DFT results

We ran DFT (PBEsol) on Pb2SnTeO4Br2 (Amm2) (ε_biax = -2.4% in the (100) plane) and found that its volume per atom is 19 Å³/atom. We ran rMS-RPBEl on ScPt2Zn (P4/mmm) and found that its volume per atom is 16 Å³/atom. We ran r2SCAN-L on InRu2Nb (Fm-3m) and found that its volume per atom is 16 Å³/atom. When Mg3Sn2ZnO6 (P4mm) is calculated with rev-vdW-DF2, the volume per atom is 16 Å³/atom. We ran HSE06 hybrid DFT on Ag2SrTe2 (P-3m1) and found that its volume per atom is 30 Å³/atom. We ran r2SCAN meta-GGA on Sn2Mg4STe5 (P3m1) and found that its volume per atom is 27 Å³/atom. When SnO (Cmce) (at 2 GPa) is calculated with rev-vdW-DF2, the volume per atom is 17 Å³/atom. In the lab, SnO (P4/nmm) at ambient pressure shows a volume of 17.46 Å³/atom (diffraction). We ran r2SCAN meta-GGA on NbSi3C4 (Amm2) (at p = 6 GPa) and found that its volume per atom is 11 Å³/atom. When NiYb2BaO5 (Immm) (-0.75% axial strain in the [001] direction) is calculated with PET-OMat-S (machine-learned potential), the volume per atom is 13 Å³/atom. In experiments on unstrained NiYb2BaO5 (Immm), the volume is 13.11 Å³/atom (diffraction). When ZrSe3 (Cmcm) is calculated with GFN1-xTB (tight binding), the volume per atom is 22 Å³/atom. When ZrSe3 (P21/m) is measured, the volume is 23.74 Å³/atom (diffraction). When AlIn4PSb4 (Imm2) is calculated with DFT (PBEsol), the volume per atom is 31 Å³/atom. When NaScSe2 (P63/mmc) is calculated with r2SCAN meta-GGA, the volume per atom is 23 Å³/atom.